Compound	Symmetry	System	observed	Method	Remark	Result
GeBi2Te4	R-3m	at 4 GPa	GeBi2Te4 (R-3m) at ambient pressure: band gap 0.2 eV (0 K)	rev-vdW-DF2	-	calculated minimum direct band gap 0.403 eV
MnCoPd<sub>3</sub>Ni<sub>3</sub>	P-4m2	under biaxial strain of +1.5% in the (100) plane	-	DFT (PBEsol)	-	average DOS within approximately ±0.2 eV of the Fermi level 1.143 states/eV per atom; spin polarization around the Fermi energy -63.41 %; maximum spin magnetic moment on a single atom 3.509 μB; E<sub>strain</sub> 3.175 meV/atom; average in-plane stress (tensile positive) 2.700 GPa
CaPd2As2	I4/mmm	+3% biaxial strain in the (001) plane	-	DFT-LDA	-	average DOS within approximately ±0.2 eV of the Fermi level 0.372 states/eV per atom
Zn4Ta2O9	P-3c1	+3% biaxial strain in the (10-10) plane, other dimensions held	-	DFT-LDA	doubtful: the result may have an error that comes from the set-up or the analysis	nearest-neighbor distance averaged over all atoms 1.951 angstrom
In<sub>2</sub>GaSbAs<sub>2</sub>	P3m1	-	-	DFT (PBE)	-	volume 29.8 Å3/atom
L10 FeNi	-	under biaxial strain of +1% in the (001) plane	unstrained Fe0.5Ni0.5 (alloy, Fm-3m): saturation moment per atom 1.65 μB (magnetisation)	DFT (PBEsol)	-	total magnetic moment per atom 1.60 μB/atom
orthorhombic-I HfO<sub>2</sub>	Pbca	-	HfO2 (phase not stated): band gap 6.0 eV (gate oxide)	HSE06@PBE	-	calculated energy gap 5.86 eV
V<sub>2</sub>Al<sub>5</sub>	P4/mbm	under biaxial strain of -0.5% in the (001) plane	-	LAK	-	average DOS within approximately ±0.4 eV of the Fermi level 0.498 states/eV per atom
bct In	-	-	volume 26.02 Å³/atom (diffraction)	PBE+D3	-	volume 26.7 Å3/atom
ordered Sn<sub>0.5</sub>Ge<sub>0.5</sub>Se	Pmn2<sub>1</sub>	under biaxial strain of +1.6% in the (010) plane	-	DFT (PBE)	-	calculated energy gap 0.61 eV
ZnSeO<sub>3</sub>	Pbca	+0.75% [100] uniaxial strain	ZnSeO3 (Pbca): a = 6.225, b = 11.976, c = 7.188 Å (diffraction, on the paper's own axes); unstrained ZnSeO3 (orthorhombic): density 4.75 g/cm³ (calculated from X-ray cell)	DFT (PBEsol)	-	lattice constant a 6.241 angstrom; cell parameter along the b axis 11.93 angstrom; unit-cell edge length c 7.251 angstrom; density ρ 4.732 g/cc; nearest-neighbor distance averaged over all atoms 1.778 angstrom; min. Se–1NN distance 1.713 angstrom
Pt<sub>2</sub>Ni<sub>2</sub>SiGe<sub>3</sub>	Pm	+1.2% [010] uniaxial strain	-	DFT (PBE)	-	volume 15.1 Å3/atom
CaLa2HfO6	P21/c	-	-	DFT-LDA	-	density ρ 7.118 g/cc; nearest-neighbor distance averaged over all atoms 2.137 angstrom; lattice constant a 5.701 angstrom; cell parameter along the b axis 5.919 angstrom; unit-cell edge length c 9.961 angstrom; conventional unit-cell parameter β 124.7 deg
Cd<sub>5</sub>S<sub>2</sub>SeTe<sub>2</sub>	R3m	-0.75% [0001] uniaxial strain	-	r2SCAN meta-GGA	-	calculated energy gap 0.48 eV
Ga3AlAs2Bi2	Pm	+1% biaxial strain in the (001) plane	-	DFT (PBE)	-	lattice constant a 7.526 angstrom; cell parameter along the b axis 4.344 angstrom; unit-cell edge length c 7.479 angstrom; density ρ 5.797 g/cc; nearest-neighbor distance averaged over all atoms 2.583 angstrom; min. Al–1NN distance 2.592 angstrom
TaMo<sub>2</sub>SnSe<sub>3</sub>S<sub>5</sub>	P3m1	-	-	r2SCAN meta-GGA	doubtful: it includes the strain energy of another functional's geometry	enthalpy of formation -0.66 eV/atom